Computed values

Na2O6IBr in Cm by HSE06@PBE → calculated lowest direct band-gap energy E_dir 5.392 eV
GeNa2O3 in Cmc21 by HSE06@PBE → calculated lowest direct band-gap energy E_dir 5.063 eV
AlCl6Sc in R3 by HSE06 → calculated lowest direct band-gap energy E_dir 5.431 eV
trigonal Te in P3221 by r2SCAN+D3(BJ) → calculated lowest direct band-gap energy E_dir 0.307 eV; vs experimental value: band gap = 0.33 eV
AlO3Sc in C2/m by vdW-DF2 → calculated lowest direct band-gap energy E_dir 4.117 eV
Bi2O8TiW in C2 by WC → calculated lowest direct band-gap energy E_dir 2.165 eV
Bi2Se3, isolated sheet by HSE06@PBE → calculated lowest direct band-gap energy E_dir 1.744 eV
GeSiO4 in C2, on the lattice of SnSiO4 by HSE06@PBE → calculated lowest direct band-gap energy E_dir 6.101 eV
Sc2Te3 in R-3m by GW (G0W0 from PBE) → calculated lowest direct band-gap energy E_dir 1.938 eV
AlAs2In3P2 in Cm, (100) in-plane biaxial strain of +4.5%, no out-of-plane cell relaxation by HSE06@PBE → calculated lowest direct band-gap energy E_dir 0.559 eV
cubic BaZrO3 in Pm-3m by HSE06 → calculated lowest direct band-gap energy E_dir 4.957 eV; vs experimental value: smallest direct gap = 4.89 eV (cubic perovskite, UV-visible transmittance)
wurtzite InN in P63mc by HSE06 → calculated lowest direct band-gap energy E_dir 0.719 eV; vs experimental value: band gap = 0.7 eV (wurtzite, 298 K, approximate)
Cd4Pb4S7Se in Cm, -1.2% strain applied along the [001] axis by GGA-PBEsol → calculated lowest direct band-gap energy E_dir 1.561 eV
MoO3, isolated sheet, strained -0.75% along both in-plane axes by GGA-PBE → calculated lowest direct band-gap energy E_dir 2.622 eV
AlGaSb2 in Cm, +6.75% [100]/[010] shear strain by vdW-DF-cx → calculated lowest direct band-gap energy E_dir 0.271 eV
2H-Se2W, biaxial ε_∥ = -2%, (0001) plane by rev-vdW-DF2 → calculated lowest direct band-gap energy E_dir 1.775 eV; vs experimental value: unstrained Se2W (P63/mmc): smallest direct gap = 1.69 eV (0 K, reflectance of the A exciton)
CdO8W2Zn in P2, +3% strain applied along the [010] axis by HSE06@PBE → calculated lowest direct band-gap energy E_dir 4.758 eV
GeO8Si3 in P3 by PW91 → calculated lowest direct band-gap energy E_dir 4.995 eV
LaNaO6Ti2 in P4/mmm by LDA (VWN) → calculated lowest direct band-gap energy E_dir 2.074 eV
Bi2Sb2Se3Te3 in R3m by r²SCAN → calculated lowest direct band-gap energy E_dir 0.277 eV
HfO8Si3 in C2 by HSE06@PBE → calculated lowest direct band-gap energy E_dir 6.901 eV
BaPbTi2O6 in P4/mmm by HSE06 → calculated lowest direct band-gap energy E_dir 3.199 eV
Sr2OI2 in Cmmm by HSE06@PBE → calculated lowest direct band-gap energy E_dir 3.638 eV
O3SrTi in Amm2 by HSEsol → calculated lowest direct band-gap energy E_dir 3.667 eV; vs experimental value: O3SrTi (cubic perovskite, Pm-3m): smallest direct gap = 3.75 eV (Γ-Γ)